r2SCANh predicts that Ag₁₆Al₁₆GeS₂₄Te₇ (space group No. 3) has an enthalpy of formation of -0.8 eV per atom.

HSE06 hybrid DFT gives InO₂Sc (space group No. 166) a theoretical bandgap energy of 0.0 eV.

r2SCAN meta-GGA gives Ga₄Ge₂IrRb (space group No. 123) a theoretical bandgap energy of 0.0 eV.

r2SCAN meta-GGA gives ThMn12-type Fe₁₂Y (space group No. 139) an atomic volume of 13 Å³ per atom.

r2SCAN meta-GGA predicts that a (111)-oriented surface of Ga₂TiZn (space group No. 123) has a surface energy σ of 1.2 J/m2.

r2SCAN meta-GGA predicts that AsKSiTe (space group No. 29) has a bulk elastic modulus of 25 GPa.

r2SCAN with the RPA's correction gives a neutral N vacancy in TiSi2N4 (space group P-3m1) a RPA-corrected E_f(V_N) of 3.04 eV.

r2SCAN meta-GGA predicts that half-Heusler CoGeV has a theoretical minimum direct band gap of 1.62 eV.

r2SCAN meta-GGA gives Cu3Ga (space group Pmmn) a shear modulus of 48 GPa and a modulus of elasticity of 130 GPa.

r2SCAN meta-GGA gives CdGe₂NiO₆ (space group No. 15) a largest atomic magnetic moment of 1.67 μ_B, a Js of 0.00 T and an energy gain of the FM state over the most stable alternative spin configuration of -4 meV per magnetic atom.

r2SCAN+rVV10 predicts that a (011̄)-oriented surface of Br₁₈Cs₆Pb₅Tl (space group No. 2) (remark: perhaps lowered by a distortion) has a surface energy σ of 0.3 J/m2.

r2SCAN meta-GGA gives CaPaSb2 (space group P4/mmm) an atomic volume of 31 Å³ per atom.

r2SCAN meta-GGA gives a (001)-oriented surface of Gd₄O₇S₃Si₂ (space group No. 141) (remark: may be polar) a surface energy σ of 1.2 J/m2.

r2SCAN meta-GGA gives a neutral nitrogen-site vacancy in Al₃₈N₃₉V (space group No. 157) (N-rich) a formation energy of 4.7 eV.

r2SCAN meta-GGA predicts that ThNiAuGaAl (space group P4/nmm) has a net magnetization of 0.0 Bohr magnetons per atom.

HSE06 hybrid DFT predicts that SrW2O7 (space group P-1) has a theoretical bandgap energy of 4.0 eV.

r2SCAN+rVV10 gives a (100)-oriented surface of IPbSbSeTe (space group No. 62) a VBM depth below vacuum of 5.3 eV.

r2SCAN meta-GGA predicts that K2Mg4TiF14 (space group C2/m) has a mean surface energy of the equilibrium morphology of 0.30 J/m2, a Wulff area ratio A_{hkl}/A_total for the dominant form of 60 %, an equilibrium crystal shape (ECS) flatness of 2.72, a Wulff shape elongation of 1.54, a Wulff shape sphericity Ψ of 0.72 and an E_form (5 nm NP) of -3.653 eV per atom.

HSE06 hybrid DFT gives GeN₈Si₅Sr (space group No. 8) a theoretical bandgap energy of 4.6 eV.

r2SCAN+rVV10 gives CsLaTe₂ (space group No. 63) an enthalpy of formation of -1.7 eV per atom.

DFT (PBEsol) predicts that Gd2Ge2O7 (space group Fd-3m) (compare: structure) has a volume V from the PBE functional revised for solids (PBEsol) of 11.33 Å³ per atom, an E_form at the PBEsol level of -2.655 eV per atom and a highest PBEsol on-site magnetic moment of 6.73 μ_B. Experimentally, Gd2Ge2O7 (P1) has a volume of 13.02 Å³/atom (diffraction).

r2SCAN+rVV10 gives AsGaO₄ (space group No. 13) an atomic volume of 9 Å³ per atom. Measurements on AsGaO4 (P3121) find a volume of 13.61 Å³/atom (173 K, diffraction).

HSE06 hybrid DFT predicts that Lu₂O₇Si₂ (space group No. 92) has a net magnetization of 0.0 Bohr magnetons per atom.

HSE06 with spin-orbit coupling gives CsNaO₃Sn₂ (space group No. 155) a ΔEg (smallest vertical gap minus band gap, HSE06 with SOC) of 0.12 eV and a decrease in the HSE06 bandgap on including SOC of 0.02 eV.